DFT results

[Stillinger-Weber (force field)] Hg₂Cd₂SeSTe₂ (Pmm2) (remark: without LO-TO splitting): highest zone-center phonon frequency = 341 cm⁻¹
[PBEsol] GeSi₃ (Imm2): lattice constant a = 3.872 Å, lattice constant b = 12.79 Å, lattice constant c = 6.702 Å, density = 3.140 g/cm³, mean distance to the nearest neighbour = 2.366 Å
[PBE] tetragonal barium titanium oxide (P4mm), -1% uniaxial strain parallel to [100]: theoretical band gap = 1.8 eV [measured: unstrained BaTiO3 (P4mm): band gap = 3.3 eV]
[PBE+D3(BJ)] SnSeTe (P-3m1), on the lattice of WSeTe: density of states within about 0.2 eV of the Fermi level = 0.563 states/eV per atom
[PBE+D3] AgCu₂Al (P3m1): density of states within about 0.4 eV of the Fermi level = 0.260 states/eV per atom
[PBE] TaW₆ (I4/mmm): volume = 16 Å³ per atom
[PBEsol] alpha-titanium (P6₃/mmc): resistivity times mean free path, ρλ (along c) = 9.662 10⁻¹⁶ Ω m²
[HSEsol] SiGeO₄ (Cmmm): theoretical band gap = 5.1 eV
[PBEsol] TiNbC₂ (R3̄m), sheared by +3.6% between the [11̄00] and [112̄0] axes: density of states within about 0.2 eV of the Fermi level = 0.320 states/eV per atom, mean Fermi velocity = 6.035 10⁵ m/s, energy relative to the unstrained cell = 9.283 meV/atom, shear stress = 7.860 GPa
[r2SCAN] Ga7Te10 (R32): lattice constant a = 14.58 Å, lattice constant c = 18.03 Å, density = 5.295 g/cm³, mean distance to the nearest neighbour = 2.606 Å, shortest distance from Te to its first shell of neighbours = 2.562 Å, longest distance from Te to its first shell of neighbours = 2.686 Å [measured: a = 14.323, c = 17.855 Å (diffraction)]
[CHGNet 0.3.0 (machine-learned potential)] In2Ga2PSbAs2 (C2), at 4 GPa: volume = 25 Å³ per atom
[PBEsol] Pd₂Ni₆GeSi₇ (Pm), -2.25% uniaxial strain parallel to [010] (remark: doubtful): energy relative to the unstrained cell = 1.939 meV/atom
[PBEsol] hafnium(IV) selenide, 2D form: ionization potential = 5.5 eV
[PBE] Li2MgSb2O7 (I4/mmm), at 6 GPa: volume = 11 Å³ per atom
[PBE+rVV10L] Cd₅MgS₃Se₃ (P3m1): mean electron effective mass = 0.10 electron masses
[PBEsol] CoNiZnSn (P4mm): theoretical band gap = 0.0 eV
[vdW-DF2] Hg₃In₂S₆ (P3m1), +1% uniaxial strain parallel to [112̄0]: energy relative to the unstrained cell = 0.237 meV/atom, uniaxial stress, positive in tension = 0.248 GPa
[PET-MAD-S 1.6 (machine-learned potential)] ZrTa2Si2Ge (Cmmm), at 15 GPa: volume = 15 Å³ per atom
[PBE] NbSiC₂ (P3m1), biaxial ε∥ = +1.2%, (112̄0) plane: volume = 13 Å³ per atom
[r2SCAN+D3(BJ)] KBiSn₂O₆ (C2/m) (remark: without LO-TO splitting): highest zone-center phonon frequency = 743 cm⁻¹
[PBE] YScN₂ (P4/mmm), -3% uniaxial strain parallel to [100]: lowest optical phonon at the zone centre (negative if imaginary) = -189.2 cm⁻¹
[PBE] B1 hafnium monocarbide (remark: without LO-TO splitting): highest zone-center phonon frequency = 426 cm⁻¹
[PBEsol] BaSrTi2O6 (Pm), +0.8% biaxial strain in the (100) plane: longest distance from Ti to its first shell of neighbours = 2.196 Å, strain normal to the (100) plane = -0.933 %
[PBE] MgZnO₂ (R3m), +2% equibiaxial strain in (101̄0), other strain components zero: energy relative to the unstrained cell = 7.933 meV/atom, mean in-plane stress, positive in tension = 5.225 GPa